When the monoclinic UNa2S3(010) surface (space group #12) (11.9 Å thick film) is calculated with HSE, the calculated electronic band gap is 2.05 eV. When the orthorhombic GaAl2P2As(010) surface (space group #44) (3.9 Å thick film) is calculated with HSE06@PBE, the calculated electronic band gap is 2.78 eV. When the (11-20) surface of Pd2Cu7 (space group P-31m) (9.0 Å film) is calculated with GGA-PBEsol, the calculated electronic band gap is 0.00 eV. When a sheet of HfTiV2Se8 (space group C2/m) (1 layer) is calculated with vdW-DF-cx, the calculated electronic band gap is 0.00 eV. When the hexagonal Zn2AgY3Mg3(10-10) surface (space group #189) (6.5 Å thick film) is calculated with GGA-PBEsol, the calculated electronic band gap is 0.00 eV. When tetragonal Au4Rh (space group #87) is calculated with HSEsol, the calculated electronic band gap is 0.00 eV. We ran HSE on the (100) surface of PdNiAu6 (space group I4/mmm) (6.0 Å film) and found that its calculated electronic band gap is 0.00 eV. We ran HSE12s on YVO3 (space group Pnma) and found that its calculated electronic band gap is 3.29 eV. In the lab, YVO3 (Pnma) shows a band gap of 1.5 eV (orthorhombic perovskite, G-type spin and C-type orbital order, single crystal, 10 K, reflectivity with Kramers-Kronig analysis). When the rhombohedral ZnCo3(11-20) surface (space group #166) (3.8 Å thick film) is calculated with r²SCAN, the calculated electronic band gap is 0.00 eV. When monoclinic magnesium dicarbide (space group #12) is calculated with r²SCAN, the calculated electronic band gap is 2.75 eV. We ran r2SCAN+rVV10 on monoclinic Sn3Co4Hf8Sb (space group #8) and found that its calculated electronic band gap is 0.00 eV. When the (010) surface of Sc6Te3SeS2 (space group C2/m) (17.4 Å film) is calculated with HSE12s, the calculated electronic band gap is 0.00 eV. When a (010) surface slab of argentic fluoride (thickness ≈ 11 Å, Br substituted for the outermost F) is calculated with optB88-vdW, the calculated electronic band gap is 0.00 eV. When the (111) surface of Cu3Si (space group Pm-3m) (8.3 Å film) is calculated with HSE, the calculated electronic band gap is 0.00 eV. We ran r2SCAN+rVV10 on hexagonal NiTa3Zr3Ge2 (space group #189) and found that its calculated electronic band gap is 0.00 eV. We ran r2SCAN+rVV10 on the orthorhombic NiNbGe(010) surface (space group #62) (5.6 Å thick film) and found that its calculated electronic band gap is 0.00 eV.